First-principles data

According to HSEsol, BiSbSeTe2 (R3m) has a theoretical smallest direct gap of 0.430 eV.

At the PBE+D3 level, hexagonal lanthanum oxysulfide(11-20) (P-3m1) (10.2 Å slab) (remark: doubtful: it includes the strain energy of another functional's geometry) shows a γ_surf of 1.14 J m-2.

At the PBE level, the (001) surface of Ni3Sn4 (C2/m) (15.3 Å film) shows a near-Fermi-level density of states (DOS, window half-width ≈ 0.2 eV) of 0.549 states/eV per atom.

At the PBE0@PBE level, a neutral Se_{S} center in Ge2SSe (Pmn2_1) (32-atom supercell) shows a theoretical largest energy gap near the Fermi level of 1.991 eV and a theoretical HOMO-LUMO gap of 1.991 eV. In experiments on undoped Ge2SSe (alloy, Pnma), the band gap is 1.28 eV (optical absorption).

According to SevenNet-0+D3(BJ) (machine-learned potential), a Br_{Te} center in BaCd2CTe (P3m1) (1 in every 6 substituted) has a substitution energy of -0.89 eV.

At the PBE0 level, Pb3ZrTi2O9 (P4mm) shows a theoretical largest energy gap near the Fermi level of 3.911 eV and a theoretical HOMO-LUMO gap of 3.911 eV.

According to LDA, the (001) surface of CdAl5 (P2/m) (7.2 Å film) has a near-Fermi-level density of states (DOS, window half-width ≈ 0.2 eV) of 0.464 states/eV per atom.

At the optB86b-vdW level, a neutral As vacancy in SC16 GaAs (Pa-3) (32-atom cell, As-rich) (remark: doubtful: it includes the strain energy of another functional's geometry) shows a defect formation enthalpy ΔH_f of 1.86 eV.

According to PBE, a Cl_{N} center in Al6C3N2 (R-3m) (1 in every 6 substituted) (remark: doubtful: the moment doesn't fit the electron count, so bands are partly filled on this k-mesh) has a M_tot per cell of 1.079 μB and a max. atomic spin moment m_s of 0.020 μB.

At the PBE level, ZrSn2GeSi2N8 (Pm) shows a cell volume per atom of 13.9 A^3/atom.

According to PBEsol, a Ga_{Al} center (site 4 of 5) in WMoAl10 (P312) (1 in every 30 substituted) (remark: doubtful: it includes the strain energy of another functional's geometry) has a substitution energy of 0.31 eV.

According to r2SCAN, LaSc7 (P-6m2) (remark: doubtful: the cell and its end members may not have kept one structure) has a ΔE_mix vs. P63/mmc Sc and P63/mmc La of 38.36 meV per atom.

According to BLYP, AuMnSn (F-43m) has a near-Fermi-level density of states (DOS, window half-width ≈ 0.4 eV) of 0.296 states/eV per atom, a spin polarization near the Fermi level of 36.60 % and a max. atomic spin moment m_s of 3.886 μB. As measured, it has an ordered moment of 3.8 μB (for Mn).

According to HSEsol, the (110) surface of LiAgF2 (Pmn21) (8.5 Å film) has a CBM depth below vacuum of 4.59 eV.

According to HSE03, silicon dioxide (Ima2) has a theoretical largest energy gap near the Fermi level of 7.144 eV and a theoretical HOMO-LUMO gap of 7.144 eV. In the lab, SiO2 (α-quartz, P3121) shows a band gap of 8.9 eV.

According to PBEsol, WTiO4(100) (Pmn2_1) (4.3 Å slab) has a γ_surf of 1.61 J m-2.

At the LDA level, HZO(010) (Pc) (15.1 Å slab) shows a theoretical smallest direct gap of 3.446 eV.

According to r2SCAN, a P_{B} center in hexagonal rhenium diboride (with 6.25% phosphorus) has a near-Fermi-level density of states (DOS, window half-width ≈ 0.4 eV) of 0.154 states/eV per atom.

At the PET-MAD-S 1.6+D3(BJ) (machine-learned potential) level, a sheet of SnSSe (P3m1) (1 layer) shows a cleavage energy E_cl of 0.30 J m-2.

At the rev-vdW-DF2 level, titanium(110) (Fm-3m) (10.0 Å slab) (remark: doubtful: it includes the strain energy of another functional's geometry) shows a γ_surf of 2.08 J m-2. Experimentally, Ti (P63/mmc) has a mean surface energy of 1.7 J/m².

At the r2SCAN+rVV10 level, Ga3SeS2 (C2/m) shows an average electron effective mass of 0.20 m0.

According to LDA, SnGe (F-43m) has a cell volume per atom of 27.3 A^3/atom.

At the LAK level, Sc substituting for Zr in HfZrN2 (P-3m1) (1 in 8) shows a near-Fermi-level density of states (DOS, window half-width ≈ 0.4 eV) of 0.229 states/eV per atom.

At the rVV10 level, germanium monoselenide (R3m) shows an elastic stiffness coefficient c44 of 25.35 GPa, a Poisson's ratio (Hill) of 0.253, a polycrystalline longitudinal sound velocity of 3.631 km/s, a S-wave velocity of the polycrystalline material of 2.087 km/s and a Debye temperature Θ_D from the average sound velocity of 237.1 K.